Calculated properties

Formula, Symmetry, System, measured, Method, Result
Ga4N2AsSb, Pmm2, -, -, LDA, electronic density of states near the Fermi level (within about 0.2 eV) 0.198 states/eV per atom
monoclinic ordered HfSnS2.5Se1.5, Pm, at the lattice parameters of Hf2Ti2S5Se3, -, HSE06+D3, calculated direct band gap 1.416 eV
tetragonal PdMn, P4/mmm, -, volume = 14.84 Å³/atom (diffraction), r2SCAN, volume 14.9 Å³ per atom
hexagonal VPtAl, P63/mmc, -, -, LAK, magnetic moment per atom 0.78 μB/atom
monoclinic PdIn, C2/m, -, -, SCAN+rVV10, volume 18.3 Å³ per atom
cubic VFeCoGa, F-43m, -, -, WC, electronic density of states near the Fermi level (within about 0.2 eV) 0.806 states/eV per atom; average v_F 1.497 10⁵ m/s; spin polarization P close to the Fermi level 83.23 %; largest local spin magnetic moment μ_spin 0.556 μB
monoclinic C10H24P2O4, C2/m, under uniaxial strain of +2% in the [001] direction, -, PET-MAD-S 1.6+D3(BJ) (machine-learned potential), strain energy 0.083 meV per atom; axial stress under uniaxial loading (tensile positive) 0.098 GPa
orthorhombic BaIrO2, Cmcm, -1% biaxial strain parallel to (010), -, HSE12s, electronic density of states near the Fermi level (within about 0.2 eV) 0.354 states/eV per atom; strain energy 1.987 meV per atom; average of the two in-plane principal stresses (tension taken as positive) -1.948 GPa
RuIrO4, Cmmm, "+3% uniaxial strain along [010], other dimensions held", -, OFR2, electronic density of states near the Fermi level (within about 0.2 eV) 0.485 states/eV per atom; strain energy 13.78 meV per atom; axial stress under uniaxial loading (tensile positive) 13.77 GPa
monoclinic Li3NpS4, C2/c, -, -, PBEsol, polycrystalline longitudinal sound velocity 4.103 km/s; transverse elastic wave velocity in the polycrystal 2.330 km/s; Θ_D (elastic) 294.8 K
monoclinic Al6N2P3Sb, Pm, -, -, OFR2, electronic density of states near the Fermi level (within about 0.4 eV) 0.085 states/eV per atom
tetragonal CuTa2Sb3, P-4m2, -, -, MACE-MPA-0 (machine-learned potential), ΔH_f -0.03 eV/atom